According to SCAN, AlBN2 (P-6m2) has a computed band gap of 2.85 eV.
According to GGA-PBEsol, CsCl-type CsAu (at 6 GPa) has a computed band gap of 0.42 eV. As measured, CsAu (Pm-3m) at ambient pressure has an optical gap of 2.6 eV (optical absorption).